First-principles data

Mg2Hg2ZnTe5 (space group Cm) was studied in PET-OMat-S (machine-learned potential), where its frequency of the lowest Γ-point optical mode (negative values denote imaginary frequencies) equals 23.15 cm-1.
HfSnO4 (space group Cmmm) was studied in HSE06@PBE, where its calculated largest eigenvalue gap in the neighborhood of the Fermi level equals 4.170 eV and its calculated HOMO-LUMO gap equals 4.170 eV.
The (11-20) surface of GaAlN2 (space group P3m1) (4.7 Å film) was studied in PET-OMAD-S (machine-learned potential), where its surface energy σ equals 2.15 J m⁻².
Within LDA, the (110) surface of chalcopyrite CuInSe2 (space group I-42d) (8.3 Å film) is found to have an IP of 5.30 eV. Experiment gives CuInSe2 (I-42d) an ionisation energy of 5.65 eV (single crystal, (011) face, photoelectron spectroscopy).
Within HSE06@PBE, the (110) surface of rutile SnO2 (10.1 Å film) is found to have an IP of 8.59 eV. Experimentally, SnO2 (rutile, P42/mnm) has an ionisation energy of 8.5 eV.
Within PBE, the (001) surface of tetragonal NbHfO4 (space group I41/a) (7.8 Å film) is found to have an average nearest-neighbour interatomic distance of 1.967 Å, a geometric slab thickness excluding atomic radii of 7.168 Å and a shortest nearest-neighbor distance of 1.938 Å.
The (001) surface of TiNiGe (space group Pnma) (7.1 Å film) was studied in PBEsol, where its workfunction equals 4.04 eV.
The (010) surface of PtNiSn2 (space group Pnnm) (10.6 Å film) was studied in PBE, where its average nearest-neighbour interatomic distance equals 2.643 Å, its geometric slab thickness excluding atomic radii equals 9.116 Å and its shortest nearest-neighbor distance equals 2.628 Å.
orthorhombic LiNa5C6 (space group Imm2) was studied in optB88-vdW, where its electron effective mass equals 0.82 m_e.
Within PBE, the (11-20) surface of rhombohedral Pb2SeTe (space group R-3m) (6.7 Å film) (remark: doubtful: it includes the strain energy of another functional's geometry) is found to have a surface energy σ of 0.43 J m⁻².
cubic CdCsBr3 was studied in r2SCAN, where its modulus of rigidity (Hill average) equals 14.31 GPa, its Young's modulus E in the Hill approximation equals 36.96 GPa, its elastic stiffness c11 equals 53.13 GPa, its elastic stiffness c12 equals 17.76 GPa, its elastic stiffness c44 equals 12.41 GPa and its ν (Hill average) equals 0.292. In experiments on CdCsBr3 (hexagonal, P63/mmc), the shear modulus is 4.5 GPa (G44 = G55 component).
Bi substituting for Se in trigonal Se (space group P3221) (under +1.6% of biaxial strain in the (0001) plane, 1 in 27) was studied in HSE06 (remark: doubtful), where its total spin moment ms of the cell equals 1 μB.
rhombohedral NiCoSi4 (space group R-3m) was studied in PBEsol, where its density of electronic states g(E) within roughly 0.2 eV on either side of the Fermi level equals 0.181 states/eV per atom.
Within PBEsol, a neutral H interstitial in AlN (space group F-43m) (54-atom cell, Al-rich) is found to have an E_f of 2.74 eV.
Within SCAN, monoclinic NaNCO (space group Cm) is found to have a hole effective mass mh* harmonically averaged over directions of 2.566 m_e.
Within r2SCAN, the v_{Cu}[0] defect (next to 4 As and 6 Cu) in rhombohedral Cu4SrAs2 (space group R-3m) (28-atom cell) is found to have a mean radial displacement of the defect's first coordination shell (positive outward) of -0.074 Å and a maximum change in position of a host atom of 0.154 Å.
monoclinic Ru2GeSi (space group P21) was studied in PET-OMat-S (machine-learned potential), where its frequency of the lowest Γ-point optical mode (negative values denote imaginary frequencies) equals 122.2 cm-1.
Mo substituting for W in ThWB4 (space group Cmmm) (1 in 4) was studied in r2SCAN+rVV10 (remark: doubtful: it includes the strain energy of another functional's geometry), where its substitutional energy equals -0.27 eV.
The (11-20) surface of rhombohedral CSi3 (space group R3m) (6.8 Å film) was studied in PET-OMat-S (machine-learned potential), where its surface energy σ equals 0.92 J m⁻².
The P_{O} defect in rhombohedral Zr3O (space group R-3c) (1 in 8) was studied in PBE, where its density of electronic states g(E) within roughly 0.4 eV on either side of the Fermi level equals 0.674 states/eV per atom.
rhombohedral HfLi8O6 (space group R-3) was studied in PBE, where its calculated largest eigenvalue gap in the neighborhood of the Fermi level equals 5.521 eV and its calculated HOMO-LUMO gap equals 5.521 eV.
Within PBE0@PBE, the (11-20) surface of rhombohedral PbMgSSe (space group R3m) (8.1 Å film) is found to have a calculated VBM–CBM gap of 3.33 eV.
orthorhombic Al6Co2RhRu3 (space group Cmmm) was studied in vdW-DF2, where its ΔEf equals -0.73 eV per atom.
Within PBE+D3(BJ), a 2D sheet of alpha-PtO2 (space group P-3m1) (4 layers) is found to have a cleavage energy Ecl of 0.52 J m⁻².
Within MACE-MPA-0 (machine-learned potential), tetragonal Ni4ScN5 (space group P4/mmm) is found to have an atomic volume of 13.9 Å³ per atom.
triclinic CrKSbAsS7 (space group P1) was studied in PBE, where its maximum local spin moment equals 2.491 μB.
The Be_{Ga} defect in rhombohedral GaInAsSb (space group R3m) (1 in 7) was studied in LDA, where its substitutional energy equals 0.41 eV.
hexagonal MoO3 (space group P6/mmm) was studied in PET-OMat-S (machine-learned potential), where its Γ-point frequency of the computational cell's topmost phonon branch equals 849.2 cm-1.
GaAlP2 (space group R3m) was studied in PBE, where its a equals 3.895 Å, its c-axis lattice parameter equals 19.08 Å, its calculated density equals 3.154 g/cm3, its average nearest-neighbour interatomic distance equals 2.383 Å and its shortest nearest-neighbor distance equals 2.382 Å.
Within EAM (force field), the (111) surface of cubic Pd (space group Fm-3m) (17.9 Å film) is found to have a surface energy σ of 1.22 J m⁻². In experiments on Pd (fcc, Fm-3m), the mean surface energy is 2.1 J/m².
Within PBE, the Nb_{Zr} defect (site 2 of 4) in monoclinic Zr7HfN8 (space group C2/m) (1 in 14) is found to have a substitutional energy of 1.45 eV.
A 2D sheet of monoclinic InAgI4 (space group P2/m) (1 layer) was studied in PBE+D3(BJ), where its calculated lowest direct bandgap equals 0.947 eV.